First-principles data

When In2TeS4 [C2/m] is calculated with TASK, the calculated bandgap energy is 1.73 eV.

We ran BEEF-vdW on tetragonal MnCu3In4 [I4/mmm] and found that its calculated bandgap energy is 0.00 eV.

We ran HSE on HfPt6Ga [P4/mmm] and found that its calculated bandgap energy is 0.00 eV.

When tetragonal Ir8Rh [I4/mmm] is calculated with HSE, the calculated bandgap energy is 0.00 eV.

When tetragonal ZrNi2In5 [I4/mmm] is calculated with HSE, the calculated bandgap energy is 0.00 eV.

We ran GW (G₀W₀@r²SCAN) on CdCl2-type CoCl2 [R-3m] and found that its calculated bandgap energy is 4.12 eV. Experiment gives it an optical gap of 3.35 eV (single crystal, charge-transfer absorption edge).

When the (100) facet of tetragonal In5N2P2Sb [I-4m2] (5.9 Å film) is calculated with GGA-PBEsol, the calculated bandgap energy is 0.00 eV.

When the (100) facet of tetragonal Ta4Cr [I4/m] (3.6 Å film) is calculated with SCAN+rVV10, the calculated bandgap energy is 0.00 eV.

We ran LAK on the (010) facet of orthorhombic RaSrCdSb2 [Cmc2_1] (9.4 Å film) and found that its calculated bandgap energy is 0.64 eV.

When the (001) facet of monoclinic AgGaOS [P2_1/c] (14.6 Å film) is calculated with HISS, the calculated bandgap energy is 2.98 eV.

We ran HSE on the (10-10) surface of Cs2LaAgI6 [P-3m1] (7.2 Å film) and found that its calculated bandgap energy is 3.64 eV.

When the (010) surface of ScGaN2 [Cm] (6.7 Å film) is calculated with HSE, the calculated bandgap energy is 2.73 eV.

When a film, in (001) orientation, of HfZr2Rh3 (about 15 Å thick (on the ordered crystal's own axes), with Ir for the outermost Rh) is calculated with rev-vdW-DF2, the calculated bandgap energy is 0.00 eV.

We ran HSE on the (100) facet of tetragonal Ti5IrGa2 [I4/mmm] (9.0 Å film) and found that its calculated bandgap energy is 0.00 eV.

When hexagonal MoTe2 [P-6m2] is calculated with LDA, the calculated bandgap energy is 0.81 eV. When MoTe2 (2H) is measured, the band gap is 1.0 eV (bulk, approximate value).

We ran HSE on the (110) surface of CdSbSe2I [C2/m] (7.9 Å film) and found that its calculated bandgap energy is 2.55 eV.

We ran HSE on the (001) surface of SnGe3 [Cmcm] (4.2 Å film, hydrogen-capped) and found that its calculated bandgap energy is 2.31 eV.

We ran r²SCAN+SOC on orthorhombic Nb8Pt [Fmmm] and found that its calculated bandgap energy is 0.00 eV.

When trigonal Sr3P2 [P-3m1] is calculated with WC, the calculated bandgap energy is 0.56 eV.

When the (10-10) surface of IrCo2NiGa4 [R-3m] (4.7 Å film) is calculated with HSE, the calculated bandgap energy is 0.00 eV.

We ran r²SCAN on triclinic Mg2Hg4Se5S [P1] and found that its calculated bandgap energy is 0.44 eV.

We ran SOGGA on the (100) facet of monoclinic Pd7Ni5 [C2/m] (5.4 Å film) and found that its calculated bandgap energy is 0.00 eV.

When the (010) facet of orthorhombic Zr3B4 [Immm] (8.8 Å film) is calculated with HSE, the calculated bandgap energy is 0.00 eV.

When the (100) facet of orthorhombic MgPdGa [Pnma] (11.6 Å film) is calculated with HSEsol, the calculated bandgap energy is 0.00 eV.

We ran r²SCAN on the (010) facet of orthorhombic TiSn2 [Fddd] (4.8 Å film) and found that its calculated bandgap energy is 0.00 eV.

We ran r²SCAN on the (001) surface of ScWN3 [P21/m] (15.0 Å film) and found that its calculated bandgap energy is 1.90 eV.

When alpha-Sn [Fd-3m] is calculated with r²SCAN+rVV10, the calculated bandgap energy is 0.00 eV. In experiments on it, the band gap is 0.0 eV (α (gray tin), zero-gap).

When a sheet of ScInTe3 [Cmc21] (1 layer) is calculated with HSE, the calculated bandgap energy is 1.27 eV.

When a sheet of In2ZrSe3 [P21/m] (2 layers) is calculated with r²SCAN+rVV10+SOC (remark: doubtful: the gap is so narrow that the bands may be crossed or inverted), the calculated bandgap energy is 0.13 eV.

We ran HSEsol+SOC on the (010) facet of double perovskite LiLa2SbO6 (5.7 Å film) and found that its calculated bandgap energy is 3.90 eV.

When the (10-10) surface of LaScNi2Ga2 [P-3m1] (11.0 Å film) is calculated with SOGGA, the calculated bandgap energy is 0.00 eV.

We ran HSE on the (010) facet of monoclinic Rb2WF4Cl2 [C2/m] (9.2 Å film) and found that its calculated bandgap energy is 0.26 eV.